{"compound": "Nb6RuIn", "space_group": "Pm-3", "method": "r2SCAN", "average DOS within approximately ±0.4 eV of the Fermi level [states/eV per atom]": 0.730}
{"compound": "TaW(110) surface", "space_group": "#227", "system": "t_film = 6.8 Å", "method": "PET-OMat-S (machine-learned potential)", "surface energy σ [J m-2]": 2.75}
{"compound": "BaAgZn2", "space_group": "R-3m", "system": "(11-20) surface, 4.5 Å film", "method": "r2SCAN+SOC", "average DOS within approximately ±0.2 eV of the Fermi level [states/eV per atom]": 0.683}
{"compound": "TiSn2S6", "system": "Sc substituting for Ti in a sheet, 1 in 4", "method": "r2SCAN", "work function Φ [eV]": 7.10}
{"compound": "Zr2WTiTe8", "space_group": "#2", "method": "r2SCAN+SOC", "average DOS within approximately ±0.4 eV of the Fermi level [states/eV per atom]": 0.523}
{"compound": "Mg3Y3Ir2Zn", "space_group": "#157", "system": "Zr replacing Y, substituted fraction x = 1/9", "method": "BEEF-vdW", "substitutional energy [eV]": 0.49}
{"compound": "Pd3Au8", "space_group": "#12", "method": "PET-MAD-S 1.6 (machine-learned potential)", "formation enthalpy [eV atom⁻¹]": -0.08}
{"compound": "SrRu2IrGa4", "space_group": "#166", "system": "neutral antisite Ru on the Sr sublattice, 32-atom host supercell, chemical potentials taken from the elemental phases", "method": "r2SCAN+SOC", "remark": "doubtful: it includes the strain energy of another functional's geometry", "energy of formation [eV]": 3.85}
{"compound": "Sr2PdZn(11-20) surface", "space_group": "#160", "system": "t_film = 6.6 Å", "method": "LDA", "remark": "doubtful: it includes the strain energy of another functional's geometry", "surface energy σ [J m-2]": 0.88}
{"compound": "GeSb2Te4", "space_group": "#160", "system": "Pd replacing Sb (site 2 of 2), substituted fraction x = 1/8", "method": "rVV10", "total spin magnetic moment of the cell [Bohr magnetons]": 1.022, "largest single-site spin moment (m_max) [Bohr magnetons]": 0.285}
{"compound": "Cd3Hg4STe6", "space_group": "#8", "method": "WC", "remark": "doubtful: it includes the strain energy of another functional's geometry", "formation enthalpy [eV atom⁻¹]": -0.24}
{"compound": "Y5RuAg4", "system": "(101) thin film, around 10 Å in thickness, indices relative to the ordered structure's axes", "method": "rev-vdW-DF2", "work function Φ [eV]": 3.62}
{"compound": "In6PAs2Sb3", "space_group": "#156", "system": "S replacing P, substituted fraction x = 1/4", "method": "r2SCAN", "cell length a [angstrom]": 4.481, "length of lattice vector c [angstrom]": 21.77, "mean distance between the dopant and its 4 nearest neighbours [angstrom]": 2.754, "change in cell volume per atom [%]": 0.672}
{"compound": "CaRhP(100) surface", "space_group": "#109", "system": "t_film = 8.2 Å", "method": "HSE06", "work function Φ [eV]": 3.23}
{"compound": "Ca3Pd", "system": "(010) thin film, ca. 10 Å thick, outermost calcium exchanged for lanthanum", "method": "HSE06", "work function Φ [eV]": 2.70}
{"compound": "RhCo(110) surface", "space_group": "#141", "system": "t_film = 7.7 Å", "method": "HSE06", "calculated band-gap energy [eV]": 0.00}
{"compound": "In5GaAl2As8", "space_group": "Amm2", "method": "r2SCAN+rVV10", "direction-averaged hole mass m_h (harmonic mean) [m0]": 0.120, "ΔH_mix relative to In3AlAs4 (I-42m) and Ga3AlAs4 (I-42m) [meV per atom]": 11.52}
{"compound": "TiMo3N4", "space_group": "#156", "method": "MS-B86bl", "remark": "doubtful: it includes the strain energy of another functional's geometry", "formation enthalpy [eV atom⁻¹]": -0.55}
{"compound": "NbSe2Cl2", "space_group": "#2", "experiment": "volume = 23.68 Å³/atom (diffraction)", "method": "rVV10", "atomic volume [Å³/atom]": 24.2}
{"compound": "PbPoMnO6", "space_group": "#149", "system": "neutral O interstitial, periodic cell with 27 atoms", "method": "PBEsol", "remark": "doubtful: it relaxed to a cell whose proportions differ from the given one's by over 8%", "total spin magnetic moment of the cell [Bohr magnetons]": 3.147, "largest single-site spin moment (m_max) [Bohr magnetons]": 1.349}
{"compound": "Ru3RhAl4", "space_group": "#139", "system": "neutral antisite Al on the Ru sublattice (site 1 of 2), 40-atom host supercell, chemical potentials taken from the elemental phases", "method": "PET-OMAD-S (machine-learned potential)", "energy of formation [eV]": 0.30}
{"compound": "FeCoNi3", "space_group": "#156", "system": "Ru replacing Co (next to 6 Co, 3 Fe and 3 Ni), with 12.5% ruthenium", "method": "r2SCAN", "remark": "doubtful: the cells may be in different spin or electronic states, so their differences needn't come from the stated change", "average DOS within approximately ±0.4 eV of the Fermi level [states/eV per atom]": 0.953, "spin polarization around the Fermi energy [%]": -66.58, "total spin magnetic moment of the cell [Bohr magnetons]": 52.53}
{"compound": "Hf4ZrS8Te2", "space_group": "P3m1", "system": "As substituting for S (site 2 of 8), 1 in 24", "method": "r2SCAN+SOC", "average DOS within approximately ±0.4 eV of the Fermi level [states/eV per atom]": 0.199}
{"compound": "NiBiSe", "system": "(001) film, about 9 Å thick, with As for the outermost Bi", "method": "BEEF-vdW", "average DOS within approximately ±0.2 eV of the Fermi level [states/eV per atom]": 0.549}